Crystal; Symmetry; Case; Method; Remark; Result; experimental value
Rb2PdCr2Te2Se2; Fmm2, orthorhombic; -; r²SCAN+rVV10; -; "theoretical density 5.03 g cm⁻³; energy above the convex hull of competing phases 92 meV/atom; cohesive energy Ec 3.44 eV/atom"; -
TlAuSe; Cmcm, orthorhombic; -; optB86b-vdW; -; "theoretical density 9.30 g cm⁻³; energy above the convex hull of competing phases 40 meV/atom"; -
SrNi5 (110); Cmcm, orthorhombic; -; r²SCAN; -; specific surface energy 1.19 J m-2; -
Ca4Mg3H14; P-62m, hexagonal; -; r²SCAN; -; net magnetization 0.00 Bohr magnetons per atom; -
InGeSb; Pmn21; -; r²SCAN+rVV10; -; net magnetization 0.00 Bohr magnetons per atom; -
tantalum dinitride; C2/m, monoclinic; -; r²SCAN+rVV10; -; net magnetization 0.00 Bohr magnetons per atom; -
YMo2N5; P-1, triclinic; -; r²SCAN; -; "theoretical density 6.39 g cm⁻³; energy above the convex hull of competing phases 86 meV/atom; cohesive energy Ec 5.69 eV/atom; electronic density of states at the Fermi level N(EF) 0.21 per eV per atom"; -
aluminum; Im-3m, cubic; -; r²SCAN+rVV10; -; "theoretical density 2.77 g cm⁻³; cohesive energy Ec 3.63 eV/atom; electronic density of states at the Fermi level N(EF) 0.385 per eV per atom"; "Al (A1 (fcc), Fm-3m): cohesive energy 329.7 kJ/mol (enthalpy of atomisation); Al (phase not stated): density 2.7 g/cm³ (293 K, cubic)"
Cu2NbSbO6; C2/m; -; SCAN; -; formation energy from the elements -1.62 eV/atom; -
Ca2Mg2Cd2NiO7; R-3m, rhombohedral; -; r²SCAN; -; "maximum local magnetic moment 1.64 μB; volume magnetization μ0M 0.00 T; energy of the lowest non-ferromagnetic order relative to the ferromagnetic state -4 meV per magnetic atom"; -
HfNb2S; P4/nmm, tetragonal; -; r²SCAN; -; average volume per atom 18.4 Å^3/atom; -
TaNi9Ga2; P4/mmm; (113) surface; r²SCAN; -; specific surface energy 2.16 J m-2; -
Lu2Ta5V3Fe20; I-4m2; -; r²SCAN; -; formation energy from the elements -0.04 eV/atom; -
iron vanadate; P21, monoclinic; -; r²SCAN+U; -; "maximum local magnetic moment 3.86 μB; volume magnetization μ0M 0.00 T; energy of the lowest non-ferromagnetic order relative to the ferromagnetic state -125.7 meV per magnetic atom"; FeVO4 (P-1): ordered moment 4.51 μB (for Fe, the largest of three sites, along the ellipse's major axis, at 2 K, by neutron diffraction)
Sr3Mo2Al3; Cmcm, orthorhombic; -; r²SCAN; -; average volume per atom 29.6 Å^3/atom; -
gallium phosphate; I41, tetragonal; -; r²SCAN; -; average volume per atom 14.0 Å^3/atom; GaPO4 (P3121): volume 12.60 Å³/atom (173 K, diffraction)
CuCoF8; C2/c; -; r²SCAN; -; K0 26 GPa; -
Mn3WO6; R3, rhombohedral; -; r²SCAN+U; -; "spin rotation per unit length along the spiral propagation direction 200 ° per nm; spin-spiral period length 2π/q 18 Å; departure from collinearity between the closest mutually rotated neighbouring moments in the spiral 74 degrees"; -
RuNbO4; I41md, tetragonal; -; GGA-PBEsol; the magnetic order is undecided; net magnetization 0.11 Bohr magnetons per atom; -
BaTa3Zn5; P-3m1, trigonal; -; r²SCAN; -; formation energy from the elements -0.14 eV/atom; -
Mg2(CH2O2N)(BO3); C2, monoclinic; -; r²SCAN+rVV10; -; average volume per atom 13.0 Å^3/atom; -
Sc3PtZn2 (10-11); P-3m1, trigonal; -; r²SCAN; -; work function 3.43 eV; -
Cu5O4F; C2/c, monoclinic; -; r²SCAN; -; average volume per atom 11.0 Å^3/atom; -
C13Bi24; P-3, trigonal; -; r²SCAN+rVV10; -; formation energy from the elements 0.03 eV/atom; -